First-principles data

HSE06 run on Sn₅Ge₃Si₄ (#1), neutral missing Si atom (next to 1 Si and 3 Sn), 24-atom cell, μi = μi(pure element) (remark: doubtful: it includes the strain energy of another functional's geometry) finished: E_f = 2.09 eV
HSE06+D3 run on InGaAlTe3 (Cm) finished: average distance d_avg from Ga to the 4 nearest atoms = 2.665 Å, average distance d_avg from In to the 4 nearest atoms = 2.786 Å
optPBE-vdW run on Y₅Co₂Pt (#69) finished: D(E) averaged from about 0.4 eV below to about 0.4 eV above EF = 0.931 states/eV per atom
LDA run on AlPSiS (P3m1), sheet, 1 layer finished: formation enthalpy = -0.52 eV atom⁻¹
SevenNet-l3i5 (machine-learned potential) run on PdAu₆ (#123) finished: mean atomic volume = 19.2 Å^3/atom
LDA run on Y2TiPd9 (P4/mmm), neutral Pd vacancy (site 4 of 4), 24-atom cell, from the pure elements (remark: doubtful: it includes the strain energy of another functional's geometry) finished: E_f = 2.17 eV
r2SCAN run on BaInGe (#156), (112̄0) face, 4.6 Å slab finished: D(E) averaged from about 0.2 eV below to about 0.2 eV above EF = 1.073 states/eV per atom
HSE06 run on La3Al4Ge2 (C2/m), (010) surface, 8.6 Å film finished: electron work function = 3.91 eV
HSE06 run on delafossite silver aluminum oxide (#166), (101̄0) face, 5.8 Å slab finished: calculated VBM–CBM gap = 0.00 eV [lab value: bulk AgAlO2 (3-layer polytype, R-3m): band gap 3.2 eV (powder, diffuse reflectance)]
r2SCAN run on Mg3In2SnO8 (Cm), neutral O vacancy (site 6 of 8), 28-atom cell, from the pure elements finished: E_f = 4.04 eV
AM05 run on Zr₅Te₆ (#164), Nb incorporated on the Zr sublattice (site 1 of 4), substitution level 1/15 finished: D(E) averaged from about 0.4 eV below to about 0.4 eV above EF = 0.666 states/eV per atom
PBEsol run on MgTe2 (Pnnm) finished: mean atomic volume = 29.5 Å^3/atom [lab value: MgTe2 (Pa-3): volume 28.89 Å³/atom (diffraction)]
r2SCAN+D3(BJ)-ATM+SOC run on Cu₂ZnIn₂S₅ (#1), Tl incorporated on the In sublattice (site 1 of 2), substitution level 1/8 finished: substitution energy E_sub = 1.36 eV
HSEsol run on Co₂GaAl, (110) film, thickness: approx. 8 Å finished: calculated VBM–CBM gap = 0.00 eV
r2SCAN run on Sc₄Pt₂Ag (#166), (0001) face, 7.4 Å slab finished: D(E) averaged from about 0.2 eV below to about 0.2 eV above EF = 0.589 states/eV per atom
HSE06 run on Pb₂Sn₂HgS₅ (#8) finished: minimum interatomic distance = 2.363 Å